{"compound": "BaSb8", "space_group": "P-1", "method": "DFT-HSE06", "calculated band gap [eV]": 0.46}
{"compound": "O12SnV4", "space_group": "P-1, no. 2", "method": "TASK", "calculated band gap [eV]": 2.79}
{"compound": "OS3Zn4", "space_group": "P-43m, no. 215", "method": "DFT-r2SCAN", "calculated band gap [eV]": 1.54}
{"compound": "aluminum telluride", "space_group": "Cc, no. 9", "measured": "Al2Te3 (phase not stated): band gap 2.5 eV", "method": "DFT-HSE06", "calculated band gap [eV]": 2.08}
{"compound": "Nb3Te2", "space_group": "I4/mmm, no. 139", "method": "rev-vdW-DF2", "calculated band gap [eV]": 0.00}
{"compound": "InS", "space_group": "I4/mmm", "measured": "InS (Pnnm): band gap 1.9 eV (single crystal, 300 K, optical measurements)", "method": "DFT-HSE06", "calculated band gap [eV]": 0.63}
{"compound": "CaF6Pa", "space_group": "P321, no. 150", "method": "DFT-r2SCAN", "calculated band gap [eV]": 0.66}
{"compound": "BiCY3", "space_group": "Cmmm, no. 65", "method": "DFT-r2SCAN", "calculated band gap [eV]": 0.00}
{"compound": "B4CrTm", "space_group": "Pbam, no. 55", "method": "DFT-HSE06", "remark": "4f levels left out", "calculated band gap [eV]": 0.00}
{"compound": "MgNb4O10", "space_group": "P1, no. 1", "method": "DFT-HSE06", "calculated band gap [eV]": 1.26}
{"compound": "Ga4SnSb2Te", "space_group": "I-42m", "method": "DFT-HSE06", "calculated band gap [eV]": 0.79}
{"compound": "NiRhSc4", "space_group": "I422, no. 97", "method": "DFT-r2SCAN", "calculated band gap [eV]": 0.00}
{"compound": "CdGeIn2N4", "space_group": "I-42m, no. 121", "system": "start: HSE06", "method": "GW (G0W0@HSE06)", "calculated band gap [eV]": 1.47}
{"compound": "tricobalt boride", "space_group": "I-4, no. 82", "measured": "Co3B (Pnma): band gap 0 eV (a metal, no gap)", "method": "DFT-r2SCAN", "calculated band gap [eV]": 0.00}
{"compound": "gadolinium pyrogermanate", "space_group": "P1, no. 1", "method": "DFT-HSE06", "calculated band gap [eV]": 5.21}
{"compound": "Ba2GeSe2Te2", "space_group": "P21/m, no. 11", "method": "r2SCAN+rVV10", "calculated band gap [eV]": 1.11}
{"compound": "aluminum phosphate", "space_group": "I-4, no. 82", "measured": "AlPO4 (phase not stated): optical gap 8.1 eV", "method": "DD-r2SCANH", "calculated band gap [eV]": 10.88}
{"compound": "Na2O4RbV", "space_group": "P21/m, no. 11", "method": "r2SCAN+U", "calculated band gap [eV]": 4.26}
{"compound": "Na2Er2B2TeO10", "space_group": "P21/c", "method": "DFT-HSE06", "remark": "4f levels left out", "calculated band gap [eV]": 5.05}
{"compound": "Ag2HgSiSe4", "space_group": "I-42m", "method": "DFT-HSE06", "calculated band gap [eV]": 0.94}
{"compound": "thorite (thorium silicate)", "method": "DD-RSH-CAM with spin-orbit coupling", "calculated band gap [eV]": 8.71}
{"compound": "GeMnY", "space_group": "Pnma, no. 62", "method": "r2SCAN+rVV10", "calculated band gap [eV]": 0.00}
{"compound": "Al2Ca3O12Si3", "space_group": "Ia-3d, no. 230", "method": "r2SCAN+rVV10", "calculated band gap [eV]": 5.86}
{"compound": "Cd6O8Sn", "space_group": "Fm-3m, no. 225", "method": "DFT-HSE06", "calculated band gap [eV]": 1.44}